Q: What does PBEsol give for Co5Ni2Si2Ge2 [P3m1] (+1% strain applied along the [11-20] axis)?
A: The length of lattice vector a is 3.841 Å, the length of lattice vector c is 9.708 Å, the mass density is 8.150 g/cm3, the average nearest-neighbor distance is 2.306 Å, the shortest Si nearest-neighbour distance is 2.230 Å and the longest center-to-vertex distance in the Si coordination polyhedron is 2.637 Å.

Q: What does HSE06 give for Cd2Hg3ZnS6 [Cm] (pressurized to 4 GPa)?
A: The length of lattice vector a is 14.98 Å, the unit-cell parameter b is 4.032 Å, the length of lattice vector c is 9.654 Å, the mass density is 6.405 g/cm3 and the average nearest-neighbor distance is 2.444 Å.

Q: What does PBEsol give for Fe2PtNi5 [Cmmm]?
A: The length of lattice vector a is 7.140 Å, the unit-cell parameter b is 7.142 Å, the length of lattice vector c is 3.544 Å, the mass density is 11.03 g/cm3, the average nearest-neighbor distance is 2.467 Å and the shortest Ni nearest-neighbour distance is 2.431 Å.

Q: What does HSE06 give for Fr3KBrCl3 [Amm2]?
A: The length of lattice vector a is 4.975 Å, the unit-cell parameter b is 14.22 Å, the length of lattice vector c is 10.00 Å, the mass density is 4.199 g/cm3 and the average nearest-neighbor distance is 3.447 Å.

Task: estimate the r²SCAN result for Hg4SSe2Te [P-4m2].
Answer: length of lattice vector a 4.419 Å, length of lattice vector c 12.35 Å, mass density 7.710 g/cm3 and average nearest-neighbor distance 2.671 Å

Task: estimate the r²SCAN result for YCu2BiO2Se2 [Cmm2] (pressurized to 5 GPa).
Answer: length of lattice vector a 5.451 Å, unit-cell parameter b 16.31 Å, length of lattice vector c 8.632 Å, mass density 7.983 g/cm3, average nearest-neighbor distance 2.360 Å and shortest Y nearest-neighbour distance 2.246 Å

Task: estimate the PBE+U result for Li2Mn2SnO6 [Cmce].
Answer: length of lattice vector a 8.971 Å, unit-cell parameter b 5.573 Å and length of lattice vector c 10.29 Å

Q: What does PBEsol give for CoPd5 [P-6m2] (+0.8% (0001) biaxial strain)?
A: The length of lattice vector a is 2.735 Å, the length of lattice vector c is 13.11 Å, the mass density is 11.56 g/cm3, the average nearest-neighbor distance is 2.643 Å, the shortest Co nearest-neighbour distance is 2.551 Å and the longest center-to-vertex distance in the Co coordination polyhedron is 2.735 Å.

Q: What does r2SCAN+rVV10 give for TiSn3S4Se4 [Pm] (+3% strain applied along the [010] axis)?
A: The length of lattice vector a is 6.399 Å, the unit-cell parameter b is 3.792 Å, the length of lattice vector c is 12.07 Å, the mass density is 4.806 g/cm3, the average nearest-neighbor distance is 2.571 Å and the shortest Ti nearest-neighbour distance is 2.411 Å.

Task: estimate the r²SCAN result for Ge7Si6C [R3m] (pressurized to 8 GPa).
Answer: length of lattice vector a 3.732 Å, length of lattice vector c 64.35 Å, mass density 4.422 g/cm3, average nearest-neighbor distance 2.243 Å, shortest C nearest-neighbour distance 1.878 Å and longest center-to-vertex distance in the C coordination polyhedron 1.878 Å

Task: estimate the r2SCAN+D3(BJ) result for HfZr2Se6 [P-31c].
Answer: length of lattice vector a 6.532 Å, length of lattice vector c 12.36 Å, mass density 6.071 g/cm3, average nearest-neighbor distance 2.669 Å, shortest Zr nearest-neighbour distance 2.689 Å and longest center-to-vertex distance in the Zr coordination polyhedron 2.689 Å

Task: estimate the r2SCAN+D3(BJ) result for HfSnSe2Te2 [P3m1] (pressurized to 3 GPa).
Answer: length of lattice vector a 3.843 Å, length of lattice vector c 24.80 Å, mass density 7.437 g/cm3, average nearest-neighbor distance 2.762 Å, shortest Hf nearest-neighbour distance 2.672 Å and longest center-to-vertex distance in the Hf coordination polyhedron 2.845 Å

Task: estimate the r²SCAN result for YSiGe [P6/mmm].
Answer: length of lattice vector a 4.237 Å, length of lattice vector c 23.67 Å, mass density 5.135 g/cm3 and average nearest-neighbor distance 2.672 Å

Q: What does r2SCAN+D3(BJ) give for C10H18Br2N4S2Sn [P-1] (pressurized to 3 GPa)?
A: The length of lattice vector a is 6.509 Å, the unit-cell parameter b is 6.920 Å, the length of lattice vector c is 8.358 Å, the mass density is 2.522 g/cm3, the average nearest-neighbor distance is 1.211 Å and the shortest C nearest-neighbour distance is 1.070 Å.
Experimentally, C10H18Br2N4S2Sn (P-1) has a = 8.641, b = 7.236, c = 7.337 Å (293 K, X-ray diffraction, on the paper's own axes).

Task: estimate the r²SCAN result for LuNi3Si2 [P6/mmm] (+1% (0001) biaxial strain).
Answer: length of lattice vector a 5.130 Å, length of lattice vector c 3.564 Å, mass density 8.325 g/cm3, average nearest-neighbor distance 2.425 Å, shortest Lu nearest-neighbour distance 2.962 Å and longest center-to-vertex distance in the Lu coordination polyhedron 3.123 Å

Task: estimate the r²SCAN result for LiRuO3 [R-3].
Answer: length of lattice vector a 5.164 Å, length of lattice vector c 13.67 Å, mass density 4.923 g/cm3 and average nearest-neighbor distance 1.963 Å